Computed values

Within Stillinger-Weber (force field), ordered Zn0.2Cd0.8S (space group I-4) is found to have an average volume per atom of 23.8 Å^3/atom. Zn7S3Te2Se2 (space group Imm2) was studied in PBEsol, where its average volume per atom equals 22.4 Å^3/atom. Ti4Mn4Co4Sn3Ge (space group P-43m) was studied in SOGGA, where its average volume per atom equals 13.0 Å^3/atom. Within r²SCAN+D3(BJ), Bi4STe4Se (space group Cm) is found to have an average volume per atom of 32.5 Å^3/atom. WAlGe (space group I4mm) was studied in r2SCAN, where its average volume per atom equals 15.0 Å^3/atom. Within PBEsol, InAl3P2Sb2 (space group R3m) is found to have an average volume per atom of 25.8 Å^3/atom. Cd4HgS4Se (space group R3m) was studied in PET-OMAD-S (machine-learned potential), where its average volume per atom equals 25.5 Å^3/atom. SrTeO4 (space group P2/c) was studied in HSE06, where its average volume per atom equals 14.6 Å^3/atom. Experiment gives SrTeO4 (Pbcn) a volume of 15.40 Å³/atom (295 K, diffraction). InGa4P4As (space group R3m) was studied in HSE06, where its average volume per atom equals 21.9 Å^3/atom. Ti4SnBiN2 (space group P-6m2) was studied in r2SCAN, where its average volume per atom equals 15.0 Å^3/atom. Within PBEsol, Pb6SeS3Te2 (space group C2) is found to have an average volume per atom of 28.7 Å^3/atom. Within PBEsol, HfZr3InBi (space group Amm2) is found to have an average volume per atom of 22.2 Å^3/atom. IrRh3 (space group I4/mmm) was studied in r2SCAN, where its average volume per atom equals 13.8 Å^3/atom. Within EAM (force field), TaTi5 (space group P6/mmm) is found to have an average volume per atom of 18.1 Å^3/atom. Fe3CoPdNi (space group Pm) was studied in EAM (force field), where its average volume per atom equals 12.1 Å^3/atom. Within PBEsol, Nb3Au (space group Pm-3n) is found to have an average volume per atom of 17.3 Å^3/atom. In the lab, it shows a volume of 17.73 Å³/atom (diffraction).